First-principles data

[r²SCAN] Ir₂ScSi in No. 63: atomic volume = 15.3 Å^3/atom
[r²SCAN] CrVP₂ in No. 26: atomic volume = 14.1 Å^3/atom
[r²SCAN] Pb₄GaRb₃ in No. 59: atomic volume = 41.0 Å^3/atom
[r²SCAN] Y3Ni8Al in R3m: atomic volume = 14.3 Å^3/atom
[r²SCAN+rVV10] hexagonal Bi2Ge2Te5 in P-3m1: atomic volume = 31.1 Å^3/atom
[r²SCAN] FeTaSc₂ in No. 99: atomic volume = 19.3 Å^3/atom
[r²SCAN+U] VYO₃ in No. 185: atomic volume = 12.6 Å^3/atom; vs lab value: VYO3 (Pnma): volume 11.14 Å³/atom (diffraction)
[r²SCAN] Al₃Pd₄Hf in No. 166: atomic volume = 15.3 Å^3/atom
[r²SCAN] Hf4NiAs in I422: atomic volume = 18.4 Å^3/atom
[r²SCAN] Mg₅Sc in No. 65: atomic volume = 22.8 Å^3/atom
[r²SCAN] NaAcAu2P2 in P-3m1: atomic volume = 22.2 Å^3/atom
[r²SCAN] Y4FeGa12 in Im-3m: atomic volume = 18.4 Å^3/atom; vs lab value: volume 18.48 Å³/atom (298 K, diffraction)
[r²SCAN] La2YHfP4 in P2/m: atomic volume = 23.6 Å^3/atom
[r²SCAN+U+rVV10] Mo₂K₃Br₉ in No. 176: atomic volume = 31.3 Å^3/atom; vs lab value: volume 30.41 Å³/atom (diffraction)
[r²SCAN] La3Au8Ge3 in C2/m: atomic volume = 21.3 Å^3/atom
[r²SCAN] ZnAu₄Pd in No. 12: atomic volume = 16.5 Å^3/atom